When Cs1 La1 S1 Te1 [R3m, #160] ((0001) biaxial strain, ε = -1.2%) is calculated with hybrid DFT (HSE06), the cell length a is 4.462 Å, the cell parameter along the c axis is 25.78 Å, the calculated density is 4.834 g/cm³, the mean NN distance is 3.178 Å, the d_min(La–first shell) is 2.930 Å and the d_max from La to its first coordination shell is 3.215 Å.

We ran DFT (r2SCAN) on Na2LiNiH6 [Fm-3m] (at 6 GPa) and found that its cell length a is 6.779 Å, its calculated density is 2.509 g/cm³, its mean NN distance is 1.749 Å, its d_min(Na–first shell) is 2.401 Å, its d_max from Na to its first coordination shell is 2.401 Å and its volume strain ε_V is -10.24 %.

As measured, C6H4S4 (P21/c) has a = 7.352, b = 4.018, c = 13.901 Å (single crystal, 290 K, single-crystal X-ray diffraction, on the paper's own axes). We ran r2SCAN+D3(BJ) on α-tetrathiafulvalene (C6H4S4) (at a pressure of 0.5 GPa) and found that its cell length a is 7.195 Å, its lattice parameter b is 3.830 Å, its cell parameter along the c axis is 13.52 Å, its calculated density is 1.855 g/cm³, its mean NN distance is 1.306 Å and its d_min(C–first shell) is 1.079 Å.

Measurements on ErP (Fm-3m) find a = 5.606 Å (NaCl type) and a density of 7.472 g/cm³ (X-ray). When ErP [Fm-3m] is calculated with DFT-PBEsol (remark: not the ground state), the cell length a is 5.555 Å, the calculated density is 7.681 g/cm³, the mean NN distance is 2.777 Å, the d_min(Er–first shell) is 2.777 Å and the d_max from Er to its first coordination shell is 2.777 Å.